DFT results

| Formula | Symmetry | Case | Method | Remark | Result | lab value |
|---|---|---|---|---|---|---|
| Co₃Ru₃Ge₂Si | P6̄2m, #189 | - | HSE06 | doubtful: it relaxed to a cell whose proportions differ from the given one's by over 8% | magnetic moment 0.87 μB per atom | - |
| CrMnRh6 | P4/mmm | - | vdW-DF2 | - | DOS within ~0.4 eV of E_F 1.097 states/eV per atom; electron spin polarization in an energy window around E_F 28.36 %; highest spin moment of any atom 2.915 μB | - |
| chalcopyrite zinc tin phosphide | I4̄2d, #122 | Mo_Zn defect, 1 in every 8 substituted | DD-PBE0 | - | theoretical width of the largest electronic gap close to E_F 0.328 eV; theoretical energy of the lowest unoccupied state relative to the highest occupied state 0.328 eV | ZnSnP2 (chalcopyrite, I-42d): band gap 1.45 eV (300 K, direct, undoped) |
| alpha-silver gallium oxide | R3̄m, #166 | Sc_Ga defect, 1 in every 7 substituted | HSE06 | - | theoretical width of the largest electronic gap close to E_F 2.250 eV; theoretical energy of the lowest unoccupied state relative to the highest occupied state 2.250 eV | undoped AgGaO2 (R-3m): optical gap 2.4 eV (powder, optical onset) |
| RhCo2Ni3Al6 | P4mm | Ge substituting for Al (site 4 of 6), 1 in 24 | PBEsol | doubtful | M_tot per cell 0.958 μB | - |
| Sc₂CoAl₈ | P4/mmm, #123 | neutral Cᵢ defect, 33-site supercell, all Δμ = 0 relative to the elemental phases | r2SCAN+rVV10 | - | energy of formation 0.78 eV | - |
| NaO₂Br(010) | P2₁/c, #14 | slab thickness = 17.0 Å | MS-PBEl | - | theoretical band gap 2.65 eV | - |
| CaPdNiP₂ | - | film with its surfaces parallel to the (100) planes, ca. 8 Å thick | HISS+SOC | - | DOS within ~0.2 eV of E_F 0.277 states/eV per atom | - |
| AuCoO₂(112̄0) | R3̄m, #166 | slab thickness = 7.2 Å | HSE06 | doubtful: it includes the strain energy of another functional's geometry | surface energy σ 1.11 J m⁻² | - |
| Sc₅As₄S | Immm, #71 | - | MACE-MPA-0 (machine-learned potential) | - | volume per atom 20.1 Å³ per atom | - |
| anatase titanium dioxide(101) | - | slab thickness = 7.0 Å | PBEsol | - | surface energy σ 0.52 J m⁻² | TiO2 (anatase, I41/amd): mean surface energy 0.74 J/m² (anhydrous surface) |
| Hf₂ZrS₄Se₂ | P3m1, #156 | As_Se defect (next to 3 Hf), 1 in every 8 substituted | r2SCAN+D3(BJ) | doubtful: the k-mesh, or the interpolation on it, may be too coarse | c-axis length 18.02 Å; ⟨d⟩ from the doped site to its 3 NNs 2.708 Å; volume change per atom -0.395 % | - |
| Zr₆AgIn | Pm3̄, #200 | - | r2SCAN | - | DOS within ~0.4 eV of E_F 0.926 states/eV per atom | - |
| Y8PSe4S3 | R-3m | neutral Se interstitial, 32-atom cell | HSE12s | - | DOS within ~0.4 eV of E_F 0.312 states/eV per atom | - |
| Au9Cu2Ag | Cmmm | - | EAM (force field) | - | bulk modulus K 159 GPa | - |
| MgNb₂Ir₃ | P4/mmm, #123 | - | rVV10 | - | DOS within ~0.2 eV of E_F 0.810 states/eV per atom | - |
| LiSr₃IrO₆ | R3̄c, #167 | Ru_Ir defect, 1 in every 4 substituted | HSE06 | doubtful | M_tot per cell 2.999 μB; highest spin moment of any atom 1.247 μB | - |
| HC2N3 | Cmc21 | (110) surface, 3.9 Å film | r2SCAN | - | surface energy σ 0.31 J m⁻² | - |
| SrCaIr2In8 | Pmm2 | - | PBEsol | - | theoretical band gap 0.00 eV | - |
| Ru2CoAl2 | I4/mmm | (001) surface, 21.1 Å film | PBEsol | doubtful | magnetocrystalline anisotropy constant times film thickness, K·t (positive for an easy axis) 1.117 mJ/m² | - |
| Ru₂As₃P | Pm, #6 | Co_Ru defect (next to 5 As and 1 P), 1 in every 8 substituted | r2SCAN | - | substitutional energy 0.71 eV | - |
| LiGaPb2O6 | P-31m | (10-10) surface, 14.0 Å film | PBEsol | - | theoretical band gap 0.24 eV | - |
| Ba2PI | R-3m | (11-20) surface, 7.0 Å film | vdW-DF-C09 | doubtful: it includes the strain energy of another functional's geometry | surface energy σ 0.79 J m⁻² | - |
| CdHgOSe(100) | Pca2₁, #29 | slab thickness = 13.4 Å | HSE06 | - | theoretical band gap 0.93 eV | - |